Computed values

KNa2Mn2F7 (I4/mmm); PBE+U; highest spin moment of any atom 4.650 μB
AsNbO4 (Cmmm); DFT (PBE); CBM effective mass 0.23 m₀
trigonal Al$_2$SeS (P3m1), (0001)-plane biaxial strain: +1.6%, cell clamped out of plane; PBE+D3(BJ); strain energy 4.445 meV atom⁻¹; mean in-plane stress σ$_∥$ (positive = tensile) 1.943 GPa
hexagonal BiTeBr (P6$_3$mc); r2SCAN+D3(BJ); formation energy from the elements -0.6 eV atom⁻¹ [experimental value: BiTeBr (P3m1): formation enthalpy -127.2 kJ/mol (298 K, from decomposition vapour pressure data)]